With r2SCAN meta-GGA, we obtain for the (11-20) surface plane of NbSi3C4 [R3m] (thickness t = 6.3 Å) a surface formation energy of 2.3 J/m². With PET-OMAD-S+D3(BJ) (machine-learned potential), we obtain for Sb substituting for Te (site 1 of 4) in ZrGeTe4 [Cmc21] (1 in 24) a substitutional energy of 0.7 eV. Calculations on an Au-on-Hg substitution (Au_Hg) in PbHgS2 [R3m] (1 of 7 replaced) with rev-vdW-DF2 (remark: doubtful) yield a total spin moment m_s of the cell of 0.118 μ_B and a largest atomic spin magnetic moment of 0.022 μ_B. Calculations on a 2D slab of PbSi3C3Sn [R3m] (1 ML) with optB88-vdW yield a density of states within about 0.2 eV of the Fermi energy of 0.225 states/eV per atom. Calculations on a neutral Ge-on-Si antisite (site 3 of 5) in GeSi2 [Cm] (36-atom cell, Ge-rich) with DFT (PBEsol) yield an energy of formation of 0.0 eV. Calculations on a 2D slab of 2H-WS2 (2-layer-thick film) with rev-vdW-DF2 yield a CBM depth below vacuum of 4.1 eV. Experimentally, WS2 (R3m) has an electron affinity of 3.62 eV (film, 1 layer, inverse photoemission with UPS). With MACE-MPA-0 (machine-learned potential), we obtain for CoAgAl2 [P4/mmm] a volume of 14 Å³ per atom. Calculations on the (010) surface plane of Ge2SSe [Cm] (thickness t = 9.6 Å) with GLLB-SC yield a theoretical electronic band gap of 1.0 eV. In the lab, bulk Ge2SSe (alloy, Pnma) shows a band gap of 1.28 eV (optical absorption).